Task: estimate the DFT (LDA) result for trigonal N₂PV₆ [P3̄1m, #162] (P-31m order with 33% unlike pairs).
Answer: energy of formation -0.91 eV per atom

Q: What does SevenNet-l3i5+D3(BJ) (machine-learned potential) give for orthorhombic Sb₂Se₃ (antimony(III) selenide) [Pnma, #62]?
A: The energy of formation is -0.28 eV per atom.
When Sb2Se3 (Pnma) is measured, the formation enthalpy is -127 kJ/mol (orthorhombic).

Q: What does DFT (LDA) give for W2Mo2SeTe7 [Pm] (remark: doubtful)?
A: The mean electron mass is 0.52 electron masses.

Task: estimate the DFT-PBEsol result for marcasite-type ruthenium diarsenide (+0.5% uniaxial strain along [010]) (remark: without LO-TO splitting).
Answer: top optical phonon 304 cm⁻¹

Task: estimate the DFT (r2SCAN) result for B11 TiAg [P4/nmm] (remark: doubtful).
Answer: mean Fermi velocity 3.005 10⁵ m/s

Q: What does DFT-PBE give for orthorhombic S₄SnW [Cmmm, #65] (at 3 GPa)?
A: The density of states within about 0.2 eV of the Fermi level is 0.452 states/eV per atom.

Q: What does LAK give for hexagonal Al₉Co₂K [P6/mmm, #191]?
A: The density of states within about 0.4 eV of the Fermi level is 0.265 states/eV per atom.

Q: What does MACE-MPA-0 (machine-learned potential) give for trigonal GeSiTa [P3₂12, #153] (+1% biaxial strain in the (11-20) plane)?
A: The volume is 15.4 Å³ per atom.

Q: What does MACE-MPA-0 (machine-learned potential) give for CSi2N4 [P21/m] (+2% uniaxial strain along [010])?
A: The volume is 9.3 Å³ per atom.

Q: What does SCAN give for orthorhombic GeO₈Si₂Sn [Cmmm, #65] (remark: doubtful: it includes the strain energy of another functional's geometry)?
A: The energy of formation is -2.30 eV per atom.

Task: estimate the DFT-PBEsol result for cubic Pb₃Y [Pm3̄m, #221].
Answer: density of states within about 0.2 eV of the Fermi level 0.589 states/eV per atom, shear modulus (Hill average) 12.40 GPa, Young's modulus (Hill average) 34.67 GPa, elastic constant C11 62.95 GPa, elastic constant C12 53.36 GPa and elastic constant C44 22.93 GPa

Q: What does DFT-PBEsol give for GaCN2 [P63/mmc] (remark: doubtful)?
A: The density of states within about 0.2 eV of the Fermi level is 0.154 states/eV per atom.

Q: What does PET-OMAD-S (machine-learned potential) give for hexagonal LaPt₅ [P6/mmm, #191] (+1.8% shear strain between [1-100] and [11-20])?
A: The energy relative to the unstrained cell is 1.047 meV/atom and the shear stress is 1.040 GPa.

Q: What does MACE-MPA-0 (machine-learned potential) give for pyrochlore Lu₂O₇Zr₂ [Fd3̄m, #227]?
A: The lowest optical phonon at the zone centre (negative if imaginary) is -37.88 cm⁻¹.

Q: What does DFT (LDA) give for cubic O₇SeZn₄ [F4̄3m, #216] (on the lattice of Zn4TeO7)?
A: The shear modulus (Hill average) is 38.57 GPa, the Young's modulus (Hill average) is 103.7 GPa, the elastic constant C11 is 136.1 GPa, the elastic constant C12 is 98.07 GPa, the elastic constant C44 is 61.69 GPa and the Poisson's ratio (Hill average) is 0.344.

Q: What does DFT-PBE give for tetragonal InN₅Sc₄ [I4/m, #87] (-2.4% biaxial strain in the (100) plane)?
A: The computed smallest direct gap is 1.565 eV.

Q: What does PBE+U give for monoclinic AgCr₂Li₃O₆ [C2/m, #12]?
A: The volume is 9.9 Å³ per atom.

Q: What does DFT-PBE give for rhombohedral CoRu [R3̄m, #166] (remark: not the ground state)?
A: The net moment is 0.57 μB per atom.

Task: estimate the DFT-PBEsol result for B2 nickel monoaluminide [Pm3̄m, #221] (remark: without LO-TO splitting).
Answer: top optical phonon 303 cm⁻¹

Q: What does DFT (r2SCAN) give for Cd3ZnTe4 [Cm] (-3% biaxial strain in the (001) plane)?
A: The volume is 32.5 Å³ per atom.

Task: estimate the DFT-PBE result for hexagonal Ga₃Ge [P6₃/mmc, #194].
Answer: lattice constant a 5.978 Å, lattice constant c 4.929 Å, density 6.136 g/cm³ and mean distance to the nearest neighbour 2.977 Å

Q: What does DFT (r2SCAN) give for cubic perovskite potassium tantalum oxide (remark: doubtful)?
A: The hole mass (harmonic mean over directions) is 1.479 m_e.

Task: estimate the DFT-PBE result for Li2Al [Cmcm].
Answer: volume 16.4 Å³ per atom

Q: What does PET-OMAD-S (machine-learned potential) give for cubic NaS (disodium disulfide) [F4̄3m, #216]?
A: The energy relative to the P-62m structure is 818.8 meV/atom.

Q: What does DFT (LDA) give for monoclinic CoIrNi₂Si₄ [Pm, #6]?
A: The density of states within about 0.2 eV of the Fermi level is 0.368 states/eV per atom.

Q: What does DFT-PBE give for 2H delafossite copper indium oxide (+1.2% biaxial strain in the (0001) plane)?
A: The volume is 14.5 Å³ per atom.
In experiments on unstrained CuInO2 (R-3m), the volume is 13.60 Å³/atom (diffraction).

Task: estimate the PET-OMat-S (machine-learned potential) result for CdSe [Fm-3m] (+2.4% uniaxial strain along [111]) (remark: without LO-TO splitting).
Answer: top optical phonon 78 cm⁻¹
When unstrained CdSe (P63mc) is measured, the zone-centre TO phonon is 5.13 THz.

Task: estimate the MACE-MPA-0 (machine-learned potential) result for orthorhombic CuInSSe [Pmm2, #25].
Answer: bulk modulus 58 GPa

Q: What does DFT-PBEsol give for cubic CaMn₂O₆Sr [Fm3̄m, #225] (remark: not the ground state; doubtful)?
A: The density of states within about 0.2 eV of the Fermi level is 0.242 states/eV per atom and the spin polarisation near the Fermi level is 96.12 %.

Q: What does DFT-PBE give for tetragonal GeO₈SiZr₂ [I4̄, #82] (-1% biaxial strain in the (001) plane)?
A: The energy relative to the unstrained cell is 2.923 meV/atom and the mean in-plane stress, positive in tension is -4.554 GPa.

Q: What does PW91 give for 2H-GeSi?
A: The volume is 22.0 Å³ per atom.

Q: What does DFT (LDA) give for trigonal Ga₄GeTe₇ [P3̄m1, #164] (-3% uniaxial strain along [1-100])?
A: The density of states within about 0.4 eV of the Fermi level is 0.449 states/eV per atom.